Crystal & Symmetry & System & measured & Functional & Result \\
\hline
rutile SnO₂ & #136 & under uniaxial strain of -2% in the [001] direction & unstrained SnO2 (tetragonal, P42/mnm): band gap = 3.6 eV & PBE0@PBE & theoretical bandgap 3.58 eV \\
Al3 As2 P1 & #156 & +4.5% [112̄0]/[0001] shear strain & - & PBE+D3 & harmonic mean of the directional hole effective masses 0.282 m_0 \\
cubic diamond (C) & - & +1% biaxial strain parallel to (001) & unstrained C (Fd-3m): volume = 5.67 Å³/atom (293 K, diffraction) & r2SCAN & atomic volume 5.8 A^3/atom \\
sodium bismuth chloride NaBiCl₄ & - & atomically thin sheet, ε_biax = +4% in plane & - & MACE-MPA-0 (machine-learned potential) & energy difference ΔE with respect to the unstrained lattice 7.715 meV atom⁻¹; average in-plane stress (tensile positive) 0.571 N/m \\
K2BiSbF12 & Cmmm & +1.5% uniaxial strain along [100] & - & PBE+D3(BJ) & theoretical Eg^dir 3.367 eV \\
TlSe-type TlInS₂ & #140 & - & TlInS2 (P63/mmc): volume = 23.63 Å³/atom (diffraction) & SevenNet-l3i5 (machine-learned potential) & atomic volume 27.1 A^3/atom \\
As5 Ga6 P1 & #156 & - & - & PBEsol & transverse elastic wave velocity in the polycrystal 2.959 km/s; Debye temperature from elastic constants 347.5 K \\
ZnSe & Fm-3m & - & ZnSe (F-43m): bulk modulus = 59 GPa (polycrystal, 298 K) & revPBE & bulk elastic modulus 66 GPa \\